Computed values

Co2ZnO3 (C2/m), no spin | DFT (PBE) | average volume per atom: 9.2 Å^3/atom
W-Mo compound WMo5 (C2/m, No. 12), +1% biaxial strain parallel to (100) | DFT (PBEsol) | average volume per atom: 15.6 Å^3/atom
HfTiO4 (Pmn21), at 20 GPa | DFT (PBE) | average volume per atom: 10.7 Å^3/atom
alpha-tin | PET-OMat-S (machine-learned potential) | average volume per atom: 36.8 Å^3/atom; vs experimental value: volume = 34.19 Å³/atom (diffraction)